## HgZnTe<sub>2</sub> (P-4m2, No. 115)
PET-OMat-S (machine-learned potential) results
shear modulus (VRH average): 17.09 GPa
aggregate Young's modulus Y (VRH): 44.42 GPa
C11: 63.69 GPa
C12: 16.92 GPa
C13: 30.41 GPa
C33: 50.20 GPa

## Ti<sub>2</sub>SiGe(010) surface (C2/m, No. 12), 7.3 Å thick film
DFT (PBE) results
workfunction: 4.10 eV

## LaY<sub>3</sub>Al<sub>4</sub>O<sub>12</sub> (Im-3m, No. 229)
MACE-MPA-0+D3(BJ) (machine-learned potential) results
ΔH<sub>f</sub>: -3.49 eV/atom

## GaAlS<sub>3</sub>(100) surface (C2/m, No. 12), 15.1 Å thick film
DFT (r2SCAN) results
electron affinity: 5.27 eV

## molybdenum (Mo), (110) surface plane, 4.4 Å thick film
DFT (PBE) results
remark: doubtful: it includes the strain energy of another functional's geometry
surface formation energy: 2.76 J/m²
expt.: Mo (bcc, Im-3m): mean surface energy = 2.2 J/m²

## Cd<sub>2</sub>HgS<sub>2</sub>Se (P3m1, No. 156)
HSE06@PBE results
calculated largest energy gap near the Fermi level: 0.971 eV
calculated energy gap between occupied and unoccupied states: 0.971 eV

## In<sub>5</sub>Sb<sub>3</sub> (I4/mmm, No. 139)
DFT (r2SCAN) results
bulk modulus K: 46 GPa

## Cu<sub>3</sub>Al(010) surface (P2<sub>1</sub>/m, No. 11), 6.7 Å thick film
DFT (PBEsol) results
surface formation energy: 1.72 J/m²

## Ti<sub>3</sub>Co<sub>3</sub>Ge<sub>2</sub>Si (P3, No. 143), V<sub>Co</sub>[0], periodic cell with 27 atoms
DFT (PBEsol) results
density of states within about 0.4 eV of the Fermi energy: 0.736 states/eV per atom

## BaSr3S4 (Pm-3m)
hybrid DFT (HSE06) results
calculated energy band gap: 3.29 eV

## iron diiodide (FeI<sub>2</sub>) (P-3m1, No. 164), Ga<sub>Fe</sub>, 1-in-8 replacement
rev-vdW-DF2 results
ΔE<sub>sub</sub>: -0.86 eV

## BiSbSe2Te (R-3m), sheet, 3 layers
HSE06@PBE results
electron affinity: 4.56 eV

## stishovite (SiO2) (P42/mnm), (001) surface, 4.0 Å film
HSE06@PBE results
calculated energy band gap: 3.93 eV
expt.: bulk SiO2 (P42/mnm): optical gap = 8.75 eV (single crystal, 290 K, optical absorption threshold)

## W4Mo3 (I4/mmm), (110) surface, 4.4 Å film
DFT (r2SCAN) results
workfunction: 4.51 eV

## ZrO2 (Pca21), (100) surface, 7.9 Å film
DFT (PBE) results
remark: doubtful: it includes the strain energy of another functional's geometry
surface formation energy: 1.16 J/m²
expt.: ZrO2 (monoclinic, P21/c): mean surface energy = 2.9 J/m² (surface enthalpy, hydrated surface, averaged over facets, calorimetry on nanoparticles)

## Na2CdPb (F-43m), (110) surface, 10.6 Å film
DFT (PBE) results
remark: doubtful
density of states within about 0.2 eV of the Fermi energy: 0.214 states/eV per atom

## LaBi<sub>3</sub>(111) surface (Pm-3m, No. 221), 5.8 Å thick film
DFT (r2SCAN) results
workfunction: 3.84 eV

## TiRuIrAl (P4mm, No. 99)
DFT (PBEsol) results
bulk modulus K: 239 GPa

## MgAl5 (C2/m)
DFT (PBEsol) results
density of states within about 0.2 eV of the Fermi energy: 0.370 states/eV per atom

## TaSTe (R3m), sheet, 2 layers
revPBE results
remark: doubtful
workfunction: 4.69 eV

## Ge<sub>2</sub>SiH, nanosheet
WC results
ionization energy: 4.56 eV

## Ru<sub>2</sub>CoPt<sub>4</sub>Ge<sub>2</sub>Si<sub>2</sub> (P3m1, No. 156)
MACE-MPA-0 (machine-learned potential) results
maximum zone-centre phonon frequency ω<sub>max</sub> of the modelled cell: 332.8 cm⁻¹

## HfSnS<sub>4</sub> (P2<sub>1</sub>, No. 4)
PET-OMAD-S (machine-learned potential) results
shear modulus (VRH average): 31.90 GPa
aggregate Young's modulus Y (VRH): 84.29 GPa
Hill-averaged Poisson ratio: 0.321
longitudinal wave velocity of the polycrystalline aggregate: 4.661 km/s
polycrystalline shear wave velocity: 2.393 km/s
Debye temperature derived from elastic moduli: 288.6 K

## Ta<sub>2</sub>NbN<sub>3</sub> (P-6, No. 174), V<sub>Ta</sub>[0] (3-fold site), relative to the pure elements, supercell of 36 atoms
DFT (PBE) results
defect formation energy: 4.49 eV